Simulation summary

Q: What does CHGNet 0.3.0 (machine-learned potential) give for CsKCrF6 (F-43m, cubic) (remark: without LO-TO splitting)?
A: The ω_max(Γ) is 470 cm-1.

Task: estimate the CHGNet 0.3.0 (machine-learned potential) result for half-Heusler YPtSb (remark: without LO-TO splitting).
Answer: ω_max(Γ) 113 cm-1

Q: What does DFT-PBEsol give for BaTe3 (P-421m, tetragonal) (+1.2% uniaxial strain along [100]) (remark: without LO-TO splitting)?
A: The ω_max(Γ) is 145 cm-1.

Q: What does DFT (r2SCAN) give for Sc3AlN4 (Pm-3m, cubic) (remark: without LO-TO splitting)?
A: The ω_max(Γ) is 576 cm-1.

Q: What does PET-OMat-S (machine-learned potential) give for Ti2CuAl2 (R3m, rhombohedral) (remark: without LO-TO splitting)?
A: The ω_max(Γ) is 310 cm-1.

Task: estimate the GFN1-xTB (tight binding) result for GaAl2PAs2 (I-4m2) (remark: without LO-TO splitting).
Answer: ω_max(Γ) 389 cm-1

Experiment gives unstrained AlSb (F-43m) a highest zone-centre phonon of 319 cm⁻¹ (infrared reststrahlen reflectivity).
Q: What does PET-MAD-S 1.6 (machine-learned potential) give for AlSb (+0.8% uniaxial strain along [110]) (remark: without LO-TO splitting)?
A: The ω_max(Γ) is 305 cm-1.

Q: What does DFT-PBE give for OsAl2 (I4/mmm, tetragonal) (remark: without LO-TO splitting)?
A: The ω_max(Γ) is 454 cm-1.

Task: estimate the DFT (LDA) result for Cd7Sn (P4/mmm, tetragonal) (remark: without LO-TO splitting).
Answer: ω_max(Γ) 145 cm-1

Task: estimate the MACE-MPA-0 (machine-learned potential) result for Ta4PBr (P4mm, tetragonal) (remark: without LO-TO splitting).
Answer: ω_max(Γ) 231 cm-1

Task: estimate the MACE-MPA-0 (machine-learned potential) result for Na2TaNbO6 (R-3, rhombohedral) (remark: without LO-TO splitting).
Answer: ω_max(Γ) 909 cm-1

Task: estimate the DFT-PBE result for EuCdSTe (R3m, rhombohedral) (remark: without LO-TO splitting).
Answer: ω_max(Γ) 170 cm-1

Task: estimate the PET-OMat-S (machine-learned potential) result for RuNi3GeSi3 (Pm, monoclinic) (remark: without LO-TO splitting).
Answer: ω_max(Γ) 419 cm-1

Q: What does PET-OMat-S (machine-learned potential) give for GeSi2O6 (C2, monoclinic) (remark: without LO-TO splitting)?
A: The ω_max(Γ) is 1094 cm-1.

Q: What does DFT-PBE give for HfZrGe2O8 (I-4) (remark: without LO-TO splitting)?
A: The ω_max(Γ) is 744 cm-1.

Task: estimate the DFT-PBEsol result for trirutile MgTa2O6 (at 16 GPa) (remark: without LO-TO splitting).
Answer: ω_max(Γ) 945 cm-1